Crystal & Space group & System & expt. & Functional & Remark & Result \\
\hline
Cu$_2$As$_2$O$_7$ & Fdd2, no. 43 & - & Cu2As2O7 (C2/c): volume 12.40 Å³/atom (293 K, diffraction) & r2SCAN+U & - & V/N 12.0 A^3/atom \\
FeTa$_3$N$_6$ & Ia-3, no. 206 & - & - & r2SCAN+rVV10 & - & formation energy -1.02 eV/atom \\
ScBe$_4$C$_2$N & R3m, no. 160 & - & - & DFT-r2SCAN & - & formation energy -0.71 eV/atom \\
Y$_3$ScSi$_3$ & P2$_1$/c, no. 14 & - & - & DFT-r2SCAN & the magnetic order is undecided & net spin moment 0.06 Bohr magnetons per atom \\
CoAgAs & P-62m, no. 189 & - & - & r2SCAN+rVV10 & - & net spin moment 0.00 Bohr magnetons per atom \\
AgSbTeO6 & Imma & - & - & r2SCANh & - & formation energy -1.06 eV/atom \\
GdSc$_3$O$_6$ & Pc, no. 7 & - & - & DFT-r2SCAN & - & E$_{compound}$ − E$_{competing}$ phases 50 meV atom⁻¹; E$_{coh}$ per atom 7.09 eV/atom \\
rock salt ScSb & - & - & formation enthalpy -224 kJ/mol (298 K, direct synthesis calorimetry), cohesive energy 774 kJ/mol (heats of formation) & the RPA on formation and cohesion (on r2SCAN's orbitals) & - & formation energy in the random phase approximation -1.05 eV/atom; cohesive energy E$_{coh}$ from ACFDT-RPA 4.39 eV/atom \\
PdHf$_2$O$_5$ & C2, no. 5 & no spin & - & DFT-r2SCAN & - & formation energy -2.91 eV/atom \\
corundum-type Mg$_4$Nb$_2$O$_9$ & - & - & - & DFT-r2SCAN & - & bulk modulus B 160 GPa \\
CsTiF$_3$ & P-6m2, no. 187 & - & - & DFT-r2SCAN & - & maximum on-site magnetic moment 0.66 μB; net magnetization 0.00 T; energy gain of the FM state over the most stable alternative spin configuration -3 meV per magnetic atom \\
LuCoC & P42/mmc & - & - & DFT-r2SCAN & - & V/N 14.2 A^3/atom \\